Computed values

formula & space group & lab value & theory & elastic Debye temperature [K] \\
\hline
tetragonal Pd$_{2}$SSe & P$\bar{4}$m2, no. 115 & - & r2SCAN meta-GGA & 199.1 \\
rhombohedral CdZr$_{2}$N & R$\bar{3}$m, no. 166 & - & DFT (PBEsol) & 385.0 \\
orthorhombic Al$_{5}$PAs$_{2}$Sb$_{2}$ & Imm2, no. 44 & - & PET-OMat-S (machine-learned potential) & 344.4 \\
tetragonal NbRhAl$_{2}$ & P4/mmm, no. 123 & - & r2SCAN meta-GGA & 492.2 \\
rhombohedral In$_{4}$GaSb$_{5}$ & R3m, no. 160 & - & DFT (PBEsol) & 201.7 \\
tetragonal MgYCu$_{2}$ & P4/mmm, no. 123 & - & DFT (PBEsol) & 302.3 \\
hexagonal LaPtP & P$\bar{6}$m2, no. 187 & - & DFT (PBEsol) & 269.9 \\
triclinic Na$_{2}$AlGaS$_{3}$Te & P1, no. 1 & - & MACE-MPA-0 (machine-learned potential) & 224.4 \\
tetragonal Ir$_{4}$PdAuZn$_{6}$ & I4/mmm, no. 139 & - & PET-MAD-S 1.6 (machine-learned potential) & 301.1 \\
orthorhombic TaNbW$_{6}$ & Cmmm, no. 65 & - & DFT (PBEsol) & 357.9 \\
monoclinic LaAsS$_{2}$ & Cm, no. 8 & - & r2SCAN meta-GGA & 193.8 \\
orthorhombic In$_{2}$Ga$_{3}$N$_{2}$As$_{3}$ & Imm2, no. 44 & - & DFT (PBEsol) & 290.3 \\
tetragonal PdNiIn$_{2}$ & P4/mmm, no. 123 & - & DFT (PBEsol) & 262.4 \\
Ni2AuGa & P4/mmm & - & DFT (PBEsol) & 352.5 \\
trigonal MgCdSnS$_{3}$ & P3m1, no. 156 & - & DFT (PBEsol) & 322.3 \\
orthorhombic Cu$_{2}$CdTiS$_{2}$Se$_{2}$ & Fmm2, no. 42 & - & DFT (PBEsol) & 220.8 \\
hexagonal RuAg$_{3}$ & P$\bar{6}$m2, no. 187 & - & DFT (PBEsol) & 286.3 \\
tetragonal In$_{2}$Al$_{3}$P$_{5}$ & I$\bar{4}$m2, no. 119 & - & PBE0 & 420.2 \\
rhombohedral Sn$_{3}$Si$_{5}$ & R3m, no. 160 & - & DFT (PBEsol) & 356.9 \\
rhombohedral LaAgAu$_{3}$In & R3m, no. 160 & - & DFT (PBEsol) & 185.8 \\
orthorhombic V$_{2}$TaMoSi$_{4}$ & Pmm2, no. 25 & - & DFT (PBEsol) & 381.9 \\
trigonal SrMg$_{5}$P$_{4}$ & P$\bar{3}$m1, no. 164 & - & DFT (PBEsol) & 433.6 \\
trigonal NiNbTe & P3m1, no. 156 & - & rVV10 & 219.6 \\
cubic Nb$_{2}$TiMo & Fm$\bar{3}$m, no. 225 & Nb2TiMo (alloy, Im-3m): Debye temperature = 322 K (calorimetric, T^3 term of low-temperature heat capacity) & DFT (PBEsol) & 285.1 \\